DFT results

Yb₃O₄Cl (space group P4/mmm)
functional: DFT-r2SCAN
heat of formation: -3.12 eV/atom

Eu2O3 (space group C2/m)
functional: DFT-r2SCAN
heat of formation: -3.11 eV/atom
measured: formation enthalpy -1651.4 kJ/mol (monoclinic, 298 K)

CsRbS (space group F-43m)
functional: DFT-PBE
heat of formation: -1.01 eV/atom

RuCd₂H₆ (space group Fm-3m)
functional: r2SCANh
heat of formation: -0.05 eV/atom

FeO (space group R-3m)
functional: r2SCANh
heat of formation: -1.44 eV/atom
measured: FeO (wüstite, Fm-3m): formation enthalpy -272 kJ/mol (298.15 K, actual composition about Fe0.95O)

K₂La₂MnO₅ (space group R3m)
functional: DFT-r2SCAN
heat of formation: -2.64 eV/atom

Ba4Cu3CrO8 (space group P42/mmc)
functional: r2SCAN+U
heat of formation: -2.12 eV/atom

K₈Sb (space group I4/mmm)
functional: DFT-r2SCAN
heat of formation: -0.15 eV/atom

CsKFe₂O₄ (space group C222₁)
functional: DFT-r2SCAN
heat of formation: -1.78 eV/atom

rutile GeO₂, spin-unpolarized
functional: DFT-r2SCAN
heat of formation: -1.82 eV/atom
measured: GeO2 (P42/mnm): formation enthalpy -580.1 kJ/mol (298.15 K)

CuTe₂Cl (space group Pcca)
functional: r2SCAN+rVV10
heat of formation: -0.37 eV/atom

NiO₂ (space group Cmce)
functional: r2SCAN+rVV10
heat of formation: -0.93 eV/atom

PbCl₃ (space group R-3)
functional: DFT-PBE
heat of formation: -0.84 eV/atom

ZrMnFeIr5 (space group P4/mmm)
functional: DFT-r2SCAN
heat of formation: -0.50 eV/atom

Cs₂Pd (space group P6₃/mmc)
functional: r2SCAN+rVV10
heat of formation: 0.05 eV/atom

Ga₃PSe₃ (space group C222₁)
functional: DFT-r2SCAN
heat of formation: -0.65 eV/atom

TlCdF₃ (space group Pm-3m)
functional: HSEsol
heat of formation: -2.07 eV/atom

K₂PdSb₂ (space group Cmcm)
functional: DFT-r2SCAN
heat of formation: -0.46 eV/atom

AgSrO₂ (space group C2/m)
functional: DFT-r2SCAN
heat of formation: -1.65 eV/atom

Na3CrF6 (space group P-31c)
functional: r2SCAN+U
heat of formation: -3.07 eV/atom

Au₃Zn (space group Imma)
functional: DFT-r2SCAN
heat of formation: -0.12 eV/atom

HClO (space group Cc)
functional: r2SCAN+D4
heat of formation: -0.42 eV/atom

CsMo₃Se₃ (space group P6₃/m)
functional: DFT-PBE
heat of formation: -0.75 eV/atom

Cs₂NaAlF₆ (space group Fm-3m)
functional: r2SCAN0
heat of formation: -3.50 eV/atom